First-principles data

europium dicarbide in I4/mmm, under biaxial strain of +3% in the (001) plane
functional: GGA-PBEsol
cell volume per atom: 16.5 A^3/atom
lab value: unstrained EuC2 (C2/c): volume 18.70 Å³/atom (298 K, diffraction)

TiSe2Cl2 in P-1
functional: rVV10
remark: without LO-TO splitting
highest optical phonon frequency at Γ: 330 cm^-1